Calculations on CdF₄Pb (#123) (P = 10 GPa) with mBEEF yield a hole conductivity effective mass (directional harmonic mean) of 2.290 m₀. With HSE06 hybrid DFT, we obtain for BaLi4Se3 (Cmcm) a calculated band gap of 3.4 eV. With MEAM (force field), we obtain for Ag7Cu (R-3m) (-3% biaxial strain in the (0001) plane) an elastic strain energy of 20.72 meV per atom and a mean biaxial stress (tension positive) of -7.421 GPa. Calculations on SnSe₂ (stannic selenide) (#166) (uniaxial strain ε = +3% along [112̄0]) with r2SCAN+D3(BJ) yield an elastic strain energy of 6.737 meV per atom and a uniaxial stress (tension positive) of 2.631 GPa. Calculations on Au₆Cd (#148) (P = 5 GPa) with r2SCAN meta-GGA yield an a of 12.18 Å, a c of 2.848 Å, a theoretical density of 17.63 g/cm³, a mean NN distance of 2.788 Å and a mean Cd-site bond distance (CN = 8) of 2.864 Å. With TPSS, we obtain for O₆TeW (#123) a N(E) within ~0.4 eV of E_F of 0.165 states/eV per atom. With r2SCAN meta-GGA, we obtain for Mg₂Si (dimagnesium silicide) (#62) (uniaxial strain ε = +0.8% along [001]) an average volume per atom of 20 A^3/atom. In experiments on unstrained Mg2Si (Fm-3m), the volume is 21.34 Å³/atom (diffraction). Calculations on Ba₂SnZn₇ (#115) with r2SCAN meta-GGA yield an average volume per atom of 23 A^3/atom.